compound & symmetry & case & method & remark & result & experimental value \\
\hline
rhombohedral nickel subselenide & - & (0001)-plane biaxial strain: -1.5%, cell clamped out of plane & PBEsol & without LO-TO splitting & highest-frequency Γ mode without LO–TO splitting 305 cm-1 & - \\
MoSeTe & - & isolated sheet & HSE03 & doubtful: the step to a band edge, which was taken from another method's bands, may not hold here & ionization potential (IP) 4.29 eV & - \\
tetragonal As2Co2La & I4/mmm & - & PBE & - & ρ_calc 7.751 g/cc; nearest-neighbor distance averaged over all atoms 2.521 Å; a-axis length 4.062 Å; c lattice constant 10.56 Å; ⟨d⟩ from the Co site to its 4 NNs 2.345 Å & a = 4.054 Å (295 K, powder X-ray diffraction) \\
rhombohedral Al3As4Ga4Sb3 & R3m & - & PBE & - & V/N 26.4 Å^3/atom & - \\
CoNi2Si6 & Immm & -1.5% biaxial strain in the (001) plane & GFN1-xTB (tight binding) & - & ΔE vs. the undeformed cell 3.194 meV/atom; mean in-plane stress σ∥ (positive = tensile) -2.338 GPa & - \\
Si4GeSn3 & Cm & -2% uniaxial strain along [100] & PBEsol & - & DOS within ~0.2 eV of EF 0.044 states/eV per atom; ΔE vs. the undeformed cell 3.479 meV/atom; uniaxial stress σ (positive in tension) -2.136 GPa & - \\
Eu2NdCo3Ga & Cmcm & - & PBE+U & 4f levels left out & calculated lowest unoccupied minus highest occupied band energy on the Brillouin-zone sampling grid (can exceed the band gap, 0 if smaller than 0.1 eV) 0.00 eV & - \\
trigonal Al2Ga3InSb6 & P31m & +2.4% equibiaxial strain in (0001) & PBEsol & - & calculated Eg 0.00 eV & - \\
hexagonal SeTeW & P6_3mc & -1% [11-20] uniaxial strain & TASK & doubtful & me* 0.43 m₀ & - \\
monoclinic Ag2Cu2O6Te & C2/m & - & PBE0 & - & maximum site-projected spin moment 0.750 μ_B & - \\
tetragonal FeNiPt2 & P4/mmm & +1% [001] uniaxial strain & PBEsol & - & a-axis length 3.798 Å; c lattice constant 3.666 Å; ρ_calc 15.85 g/cc; nearest-neighbor distance averaged over all atoms 2.639 Å; shortest Ni–X distance (X in the first shell) 2.639 Å; longest Ni bond length in the first coordination shell 2.685 Å & unstrained FeNiPt2 (ferronickelplatinum, P4/mmm): a = 3.871, c = 3.635 Å, density = 15.39 g/cm³ \\
orthorhombic MoTaTiW & Cmm2 & -1.6% equibiaxial strain in (010) & EAM (force field) & - & ΔE vs. the undeformed cell 10.37 meV/atom; mean in-plane stress σ∥ (positive = tensile) -6.395 GPa & - \\
rhombohedral WSe2 (tungsten(IV) selenide) & R3m & in the unit cell of WS2 & HSEsol & - & calculated Eg 1.12 eV & WSe2 (phase not stated): band gap = 1.2 eV (indirect, bulk, p-type) \\
MnFeCo3Ni3 & P4mm & +4.5% uniaxial strain along [001], other dimensions held & MEAM (force field) & - & ΔE vs. the undeformed cell 17.92 meV/atom; uniaxial stress σ (positive in tension) 10.93 GPa & - \\
CrO & P42/mmc & - & SCAN & - & me* 0.86 m₀ & - \\
trigonal AsIn4P3 & P3m1 & - & PBE+D3 & - & hole eff. mass (directional harmonic avg.) 0.103 m₀ & - \\
tetragonal NiGa2O4 (nickel gallium oxide) & I4/mmm & - & r2SCAN+rVV10 & - & magnetic moment per atom 0.24 μB per atom & - \\
orthorhombic Al3As5GaIn & Imm2 & - & PBEsol & - & V/N 23.9 Å^3/atom & - \\
B3 aluminum monophosphide & - & - & r2SCAN & - & G_Hill 52.12 GPa; VRH-averaged elastic modulus E 131.3 GPa; second-order elastic constant C11 138.1 GPa; second-order elastic constant C12 67.36 GPa; second-order elastic constant C44 67.59 GPa & - \\
zincblende GeSi & F-43m & - & r2SCAN & - & V/N 21.3 Å^3/atom & - \\
trigonal S2Se2SnZr & P3m1 & - & optB88-vdW & - & DOS within ~0.2 eV of EF 0.297 states/eV per atom & - \\
monoclinic NbReS2Se2 & Cm & - & LDA & doubtful & me* 0.58 m₀ & - \\
orthorhombic CoW5 & Cmmm & pressure: 7.5 GPa & PBE & - & magnetic moment per atom 0.27 μB per atom & - \\
cubic CuPt7 & Fm-3m & - & PET-OMat-S (machine-learned potential) & - & V/N 15.2 Å^3/atom & volume = 14.77 Å³/atom (diffraction) \\
monoclinic CdHgS4Zn2 & Cm & pressure: 6 GPa & r2SCAN & - & V/N 20.8 Å^3/atom & - \\
rhombohedral IrMo & R-3m & - & PET-OMAD-S (machine-learned potential) & - & V/N 14.6 Å^3/atom & IrMo (Pmma): volume = 14.64 Å³/atom (diffraction) \\
WS2 & - & sheet, +2% biaxial strain in its plane & PBE & - & ΔE vs. the undeformed cell 11.64 meV/atom; mean in-plane stress (σxx + σyy)/2 (negative in compression) 3.272 N/m & - \\
rocksalt hafnium(IV) carbide & Fm-3m & - & PBE & - & DOS within ~0.2 eV of EF 0.141 states/eV per atom; G_Hill 183.1 GPa; VRH-averaged elastic modulus E 438.2 GPa; second-order elastic constant C11 512.0 GPa; second-order elastic constant C12 104.8 GPa; second-order elastic constant C44 170.7 GPa & shear modulus = 193 GPa (B1 NaCl), Young's modulus = 414 GPa, C11 = 500 GPa, C12 = 114 GPa (B1 NaCl, 298 K), C44 = 180 GPa (B1 NaCl, 298 K) \\
trigonal AlBN2 & P3m1 & - & PBEsol+D3(BJ) & - & calculated lowest direct bandgap 4.992 eV & - \\
GeS4Sn & - & isolated sheet, uniaxial strain εyy = +2%, y in-plane and ⊥ shortest lattice vector & PBE & - & calculated lowest direct bandgap 1.227 eV & - \\
cubic perovskite caesium lead bromide & - & -0.8% [111] uniaxial strain & r2SCAN & - & V/N 41.9 Å^3/atom & unstrained CsPbBr3 (Pm-3m): volume = 40.45 Å³/atom (diffraction) \\
monoclinic Pt3ReS6Se2 & P2/m & - & LDA (VWN) & - & DOS within ~0.4 eV of EF 0.480 states/eV per atom; spin polarization around the Fermi energy 0.70 %; maximum site-projected spin moment 0.449 μ_B & - \\